First-principles data

DFT (PBE) gives monoclinic osmium ruthenium arsenide OsRuAs4 in P2/m (-1.5% uniaxial strain parallel to [001]) a total energy per atom referenced to zero strain of 4.500 meV/atom and a stress along the uniaxial loading direction (positive for tension) of -5.495 GPa. Experimentally, GaN (P63mc) has a volume of 11.52 Å³/atom (diffraction). PBE+D3(BJ)-ATM predicts that zinc-blende GaN in F-43m has a volume per atom of 12 Å³/atom. SCAN gives orthorhombic GeSi3Sn2 in Imm2 (-1.6% uniaxial strain parallel to [001]) a density of states N(E) averaged over approximately EF ± 0.2 eV of 0.047 states/eV per atom, a total energy per atom referenced to zero strain of 1.794 meV/atom and a stress along the uniaxial loading direction (positive for tension) of -1.413 GPa. DFT (PBE) predicts that cubic rubidium scandium silver bromide Rb2ScAgBr6 in Fm-3m (+4.5% biaxial strain parallel to (111)) has a volume per atom of 35 Å³/atom. vdW-DF-cx predicts that a two-dimensional crystal of GeS4Sb2 (remark: doubtful) has an IP of 5.1 eV. optB88-vdW predicts that trigonal Co-In-Cu compound CoInCu in P3m1 has a theoretical energy gap of 0.0 eV. HSE06@PBE gives orthorhombic GeO6Si2 in C222 (-1% uniaxial strain parallel to [100]) a theoretical energy gap of 6.7 eV. DFT (PBEsol) gives trigonal CIn2OTi4 in P-3m1 (-1% biaxial strain parallel to (0001)) a volume per atom of 14 Å³/atom. MACE-MPA-0 (machine-learned potential) gives Hf3Zr2N5 in R-3m (-0.75% biaxial strain in the (0001) plane) a volume per atom of 12 Å³/atom. When PbTiO3 (P4mm) is measured, the Young's modulus is 81 GPa (298 K), the C11 is 235 GPa (perovskite, 300 K, Brillouin scattering) and the C12 is 90 GPa (tetragonal). rev-vdW-DF2 gives tetragonal PbTiO3 in P4mm a direction-averaged hole mass mh (harmonic mean) of 0.492 mₑ, a polycrystalline shear modulus in the Voigt-Reuss-Hill approximation of 47.83 GPa, a Young's modulus E in the Hill approximation of 119.8 GPa, a single-crystal elastic constant C11 of 244.4 GPa and a single-crystal elastic constant C12 of 102.0 GPa. DFT (LDA) predicts that monoclinic O8Si3Ti in C2 has a D_calc of 2.183 g/cm3, a mean nearest-neighbour (NN) spacing of 1.625 Å, a b of 7.508 Å, an interaxial angle β in the conventional cell of 90.00 ° and a Ti-site bond length averaged over the 4 nearest neighbours of 1.789 Å. PBE0@PBE gives cubic HfO3Sn (at 6 gigapascals) a theoretical energy gap of 3.4 eV. GW (G0W0@PBE) gives cubic sodium tetraselenoantimonate in I-43m (+2.4% equibiaxial strain in (001), other strain components zero) a theoretical min. direct gap of 2.190 eV. Measurements on InS (orthorhombic, Pnnm) find a band gap of 2.07 eV (4.2 K). GW (G0W0@LDA) predicts that InS in C2/m has a theoretical energy gap of 1.3 eV. TPSS gives a two-dimensional crystal of tungsten molybdenum sulfide WMo2S6 (biaxially strained in plane by +3.6%) an electron affinity (EA) of 4.8 eV. PBE+D3 gives monoclinic indium(II) selenide in C2/m (+1.5% biaxial strain parallel to (010)) (remark: doubtful: it relaxed to a cell whose proportions differ from the given one's by over 8%) a wavenumber of the lowest-lying optical phonon at the Brillouin zone centre (negative if imaginary) of 59.22 cm⁻¹. DFT (PBE) gives tetragonal ordered MgS0.8Te0.2 in I-4m2 a ΔHf of -1.3 eV per atom. When Cu2S (Fm-3m) is measured, a = 5.725 Å (high digenite, cubic) and the density is 5.6 g/cm³ (β, cubic CaF2 type). DFT (PBE) gives antifluorite dicopper sulfide a length of lattice vector a of 5.597 Å, a D_calc of 6.028 g/cm3 and a mean nearest-neighbour (NN) spacing of 2.424 Å. DFT (PBEsol) predicts that hexagonal tantalum niobium arsenide TaNb5As6 in P-6m2 has a ΔHf of -0.7 eV per atom. revPBE gives rhombohedral ordered Al0.5Ga0.5N in R-3m a ΔHf of -0.6 eV per atom. DFT (PBEsol) gives CsAgPb2Br6 in P4/mmm a ΔHf of -0.8 eV per atom. DFT (PBE) predicts that Pb2SSe in P4/mmm (at 4 GPa) has a volume per atom of 27 Å³/atom. Measurements on unstrained Ta2O5 (Pmmm) find a volume of 12.73 Å³/atom (diffraction). PET-MAD-S 1.6 (machine-learned potential) predicts that orthorhombic Ta2O5 (ditantalum pentoxide) in Cmmm (+1% biaxial strain parallel to (100)) has a volume per atom of 14 Å³/atom. DFT (PBEsol) predicts that a two-dimensional crystal of iridium ruthenium chloride IrRuCl6 (uniaxial Δa/a0 = +2% at fixed transverse dimensions, with a the shortest lattice vector) has a mean nearest-neighbour (NN) spacing of 2.337 Å, a thickness d from the bottommost to the topmost atom of 2.592 Å, a minimum first-shell distance around Ir of 2.336 Å and a distance from Ir to its farthest first-shell neighbor of 2.338 Å. PET-OMAD-S (machine-learned potential) predicts that orthorhombic Al3As2P in Imm2 has a ΔHf of -0.5 eV per atom. Experimentally, CdTe (F-43m) has a band gap of 1.56 eV (bulk). GW (G0W0@PBE) predicts that zinc-blende CdTe in F-43m has a theoretical energy gap of 1.5 eV. PET-OMat-S (machine-learned potential) gives trigonal BiCs3I9Sb in P3m1 a volume per atom of 51 Å³/atom. SevenNet-l3i5 (machine-learned potential) predicts that orthorhombic ordered Ge0.375Si0.625 in Amm2 (-2.4% uniaxial strain parallel to [010]) has a total energy per atom referenced to zero strain of 4.436 meV/atom and a stress along the uniaxial loading direction (positive for tension) of -2.726 GPa. MACE-MPA-0 (machine-learned potential) gives cubic Li-Pd-Al compound Li2PdAl in F-43m (remark: without LO-TO splitting) a top zone-centre optical mode of 406 cm⁻¹. DFT (LDA) gives a two-dimensional crystal of tungsten rhenium sulfide WReS4 (uniaxially strained by +1% along a shortest lattice vector) a vacuum work function of 4.5 eV. DFT (r2SCAN) predicts that IrCo2Ni in Pmm2 has a magnetic moment of 1.3 μB/atom. DFT (LDA) predicts that monoclinic AlB2N3 in C2/m (at 0.5 gigapascals) has a theoretical energy gap of 2.8 eV.